Calculated properties

Task: estimate the PBE result for the (11-20) surface of ordered ZnS0.5Se0.5 (P3m1, No. 156) (7.9 Å thick layer).
Answer: surface energy γ 0.30 J/m2

Task: estimate the EAM (force field) result for intermetallic TiWTa4Al18 (Cmmm, No. 65).
Answer: isotropic shear modulus μ (Hill approximation) 16.56 GPa, polycrystalline Young's modulus (Hill) 44.29 GPa, maximum zone-centre vibrational frequency of the computational cell 312.2 cm-1 and alloy formation enthalpy from the Fmmm parent compounds TiTa2Al9 and WTa2Al9 -1.164 meV atom⁻¹

Q: What does r2SCAN give for a neutral Zr vacancy (site 2 of 2) in Zr3TaC4 (R-3m) (32-atom cell, from the pure elements)?
A: The E_form is 9.11 eV.

Q: What does LDA give for the (001) surface of intermetallic Be3Cu (C2/m, No. 12) (19.3 Å thick layer)?
A: The work function is 4.63 eV.

Task: estimate the PBE result for the (100) surface of scandium indium nitride (Sc2InN3) (C2/m, No. 12) (9.6 Å thick layer) (remark: doubtful: it includes the strain energy of another functional's geometry).
Answer: surface energy γ 1.88 J/m2

Task: estimate the SevenNet-l3i5 (machine-learned potential) result for potassium cadmium antimonide (KCdSb) (P4/nmm, No. 129).
Answer: V/N 33.2 Å^3/atom

Q: What does r2SCAN give for ordered In0.5Ga0.25Al0.25N (Pm, No. 6) (remark: doubtful: it includes the strain energy of another functional's geometry)?
A: The alloy formation enthalpy from the Pm parent compounds Ga3AlN4 and In3AlN4 is -1.671 meV atom⁻¹.

Task: estimate the PW91 result for the (10-10) surface of wurtzite CdTe (P63mc) (11.9 Å film).
Answer: E_vac − E_VBM 5.33 eV
As measured, CdTe (F-43m) has an ionisation energy of 5.8 eV.

Q: What does r2SCAN give for the (100) surface of intermetallic Ni3Sn (Pmmn, No. 59) (8.4 Å thick layer)?
A: The computed band gap is 0.00 eV.
Measurements on bulk Ni3Sn (P63/mmc) find a band gap of 0 eV (a metal, no gap).

Task: estimate the PBE result for the (11-20) surface of ordered In0.5Ga0.5As0.5Sb0.5 (R3m, No. 160) (8.8 Å thick layer).
Answer: E_vac − E_VBM 4.74 eV

Q: What does PBEsol give for intermetallic Hf2CuAl3 (Cm, No. 8)?
A: The a-axis lattice constant is 9.707 Å, the unit cell dimension b is 4.290 Å, the lattice parameter c is 6.217 Å, the density is 8.345 g/cm^3, the nearest-neighbor distance averaged over all atoms is 2.592 Å and the conventional unit cell angle β is 129.6 °.

Task: estimate the r2SCAN result for the (100) surface of Ga6P3Sb2As (C2, No. 5) (12.3 Å thick layer).
Answer: EA 4.00 eV

Q: What does r2SCAN give for Ga5InP3As3 (P31m, No. 157)?
A: The E_form is -0.44 eV per atom.

Task: estimate the PBEsol result for the (110) surface of intermetallic KIn3 (Fm-3m, No. 225) (10.7 Å thick layer).
Answer: surface energy γ 0.19 J/m2

Task: estimate the PBE result for MoHfCN (P3m1, No. 156).
Answer: N(E) within ~0.4 eV of EF 0.372 states/eV per atom

Q: What does PET-OMat-S (machine-learned potential) give for the (10-10) surface of Zr2NbN3 (P-3m1) (8.4 Å film)?
A: The surface energy γ is 2.20 J/m2.

Task: estimate the PBE result for the (100) surface of PdNiGeSi (Pmn21) (10.0 Å film).
Answer: surface energy γ 1.24 J/m2

Task: estimate the PBEsol result for ordered PbTe0.25S0.25Se0.5 (I4/mmm, No. 139).
Answer: V/N 29.1 Å^3/atom

Task: estimate the PBEsol result for a sheet of SnTiZr2S5Se3.
Answer: nearest-neighbor distance averaged over all atoms 2.505 Å, thickness between the outermost atoms 3.264 Å, a-axis lattice constant 6.267 Å, unit cell dimension b 7.272 Å, average distance between Sn and its 6 nearest neighbours 2.626 Å and average distance between Ti and its 6 nearest neighbours 2.486 Å

Q: What does PBE give for F substituting for O (5-fold site) in BaBe3O4 (P-62c) (1 in 32)?
A: The a-axis lattice constant is 4.687 Å, the lattice parameter c is 9.307 Å, the average distance from the dopant site to its 2 nearest neighbors is 1.824 Å and the volumetric strain based on volume per atom is 0.524 %.

Task: estimate the PBEsol result for the (10-10) surface of KAgBr2 (P-3m1) (14.7 Å film).
Answer: surface energy γ 0.14 J/m2

Q: What does r2SCAN give for a Sc-for-Hf substitution (next to 1 S and 5 Se) in a sheet of ZrHf2S2Se4 (1 out of 6) (remark: doubtful: it includes the strain energy of another functional's geometry)?
A: The substitutional energy is 0.35 eV.

Task: estimate the PBEsol result for a neutral Ga vacancy defect in gallium aluminum oxide (GaAlO3) (R3c, No. 161) (40-atom supercell).
Answer: average outward breathing displacement of the defect's nearest neighbours 0.151 Å and max. displacement of host atoms 0.211 Å

Q: What does PET-OMat-S (machine-learned potential) give for intermetallic Li4MgBi3 (I4/mmm, No. 139)?
A: The Debye temperature from elastic constants is 190.2 K.